* NiRuSi in No. 189, (10-10) facet, t_film = 11.5 Å: DFT (r2SCAN) surface energy 2.17 J/m²
* K2Au2GeSe4 in Fddd: DFT (r2SCAN) (remark: doubtful: it includes the strain energy of another functional's geometry) energy of formation -0.73 eV per atom
* Ta3CN2 in No. 38: DFT (PBEsol) energy of formation -1.02 eV per atom
* HfZrO4 in Cmmm, (100) surface, 3.4 Å film: DFT (PBEsol) surface energy 2.10 J/m²
* 3C-aluminum nitride, (110) facet, t_film = 9.3 Å: DFT (LDA) calculated band gap 2.59 eV [measured: bulk AlN (zincblende, F-43m): band gap = 5.34 eV]
* TaS2 in R-3m, sheet, 3 layers: vdW-DF-cx density of states within about 0.2 eV of the Fermi level 0.497 states/eV per atom
* BiSb3Se2Te4 in Cm, (010) surface, 4.2 Å film: PBE+D3(BJ) surface energy 0.41 J/m²
* AlMo4CP2 in No. 164: DFT (PBE) density of states within about 0.4 eV of the Fermi level 0.762 states/eV per atom
* A-type lutetium oxide, (0001) facet, t_film = 17.2 Å: DFT (PBE) ionization potential 6.40 eV
* lithium gallium selenide in No. 33, I_{Se} (site 1 of 2), substituted fraction x = 1/16: DFT (PBEsol) net spin moment of the cell 0.926 μB, largest spin moment on one atom 0.176 μB
* MoSeTe in No. 8, free-standing 2D crystal, number of layers: 1: rev-vdW-DF2 mean electron mass 0.64 electron masses
* alpha-tin in No. 227, (111) facet, slab thickness 7.6 Å, H-passivated: r2SCAN+rVV10 electron affinity 4.33 eV
* R8 silicon in No. 148, (11-20) facet, slab thickness 16.4 Å, H-passivated: DFT (LDA) electron affinity 4.20 eV
* GeSnPCl in No. 160, (11-20) facet, t_film = 7.8 Å: DFT (PBE) electron affinity 4.15 eV
* Ga3AlIn4Se4Te4, free-standing 2D crystal: WC (remark: doubtful: it includes the strain energy of another functional's geometry) energy of formation -0.36 eV per atom
* defect chalcopyrite zinc indium selenide, V_{Zn}^{0}, -1% biaxial strain in the (001) plane, 35-atom supercell: DFT (PBEsol) calculated widest gap near the Fermi level 0.904 eV, calculated gap between filled and empty levels 0.000 eV [measured: undoped ZnIn2Se4 (defect chalcopyrite, I-4): band gap = 1.82 eV (298 K)]
* NbTaC2, (110) surface slab, thickness ≈ 11 Å, indexed as {100} in the underlying cubic cell, Hf substituted for the outermost Nb: DFT (PBEsol) work function 3.48 eV
* NiCoMn2 in No. 123, (110) facet, t_film = 4.0 Å: DFT (PBEsol) (remark: doubtful) density of states within about 0.2 eV of the Fermi level 1.219 states/eV per atom, spin polarisation near the Fermi level 25.33 %
* IrNi in No. 123: SevenNet-l3i5 (machine-learned potential) shear modulus (Hill average) 101.0 GPa, Young's modulus (Hill average) 268.3 GPa, Poisson's ratio (Hill average) 0.328, longitudinal speed of sound in a polycrystal 4.906 km/s, transverse speed of sound in a polycrystal 2.480 km/s, elastic Debye temperature 354.9 K
* WTiGe in No. 189: PET-OMat-S (machine-learned potential) shear modulus (Hill average) 71.39 GPa, Young's modulus (Hill average) 189.8 GPa, elastic constant C11 295.0 GPa, elastic constant C12 159.2 GPa, elastic constant C13 141.0 GPa, elastic constant C33 220.4 GPa
* boron nitride in No. 187, free-standing 2D crystal, 2-layer slab: rVV10 cleavage energy 0.47 J/m²
* Sb2Se2Te, free-standing 2D crystal: MS2 ionization potential 5.65 eV
* SnInK in No. 216, Sn_{In}^{0}, 24-atom simulation cell, with respect to the elemental phases: DFT (PBE) defect formation energy 0.02 eV
* Cu2Sb-type manganese aluminum germanide: optB86b-vdW density of states within about 0.2 eV of the Fermi level 0.544 states/eV per atom, spin polarisation near the Fermi level -48.33 %, largest spin moment on one atom 1.764 μB [measured: ordered moment = 1.4 μB (powder, for Mn, neutron diffraction)]
* CoFeB2 in No. 31, (100) facet, t_film = 9.0 Å: DFT (PBE) (remark: doubtful: it includes the strain energy of another functional's geometry) surface energy 3.10 J/m²
* gold, (001) surface slab, ca. 10 Å thick, outermost gold exchanged for platinum: DFT (r2SCAN) (remark: doubtful) density of states within about 0.2 eV of the Fermi level 0.785 states/eV per atom
* PdPtTe2Se2 in No. 6, free-standing 2D crystal, number of layers: 1: PBE+D3(BJ) calculated smallest direct gap 0.884 eV
* NiCoFe2 in No. 123, (110) facet, t_film = 3.4 Å: DFT (PBE) (remark: doubtful: it includes the strain energy of another functional's geometry) surface energy 2.55 J/m²
* WMoZr2O10 in No. 8: DFT (PBE) (remark: doubtful: it includes the strain energy of another functional's geometry) energy of mixing from ZrMoO5 and ZrWO5 in the Pm structure 0.797 meV/atom
* Al9Nb2Ta in No. 71: MACE-MPA-0 (machine-learned potential) lowest optical phonon at the zone centre (negative if imaginary) 155.7 cm⁻¹
* palladium diselenide in No. 205, (110) facet, t_film = 6.7 Å: DFT (PBEsol) mean distance to the nearest neighbour 2.409 Å, distance between the film's outermost nuclei 6.282 Å, shortest distance between two atoms 2.365 Å
* ScInN2 in P4/mmm, (110) surface, 9.1 Å film: DFT (PBEsol) ionization potential 3.89 eV